First-principles data

simple cubic antimony, P21/m symmetry prior to optimization by PET-MAD-S 1.6 (machine-learned potential) => volume 29.3 Å³/atom [observed: volume 31.55 Å³/atom (diffraction)]
V4CN3 (space group Pm-3m, cubic) by SevenNet-l3i5 (machine-learned potential) => volume 8.8 Å³/atom
ZrTaCN (space group R3m, rhombohedral) by PBEsol => volume 11.4 Å³/atom
NbNi9Al2 (space group P4/mmm), +1.5% uniaxial strain along [100] by optB88-vdW => volume 11.8 Å³/atom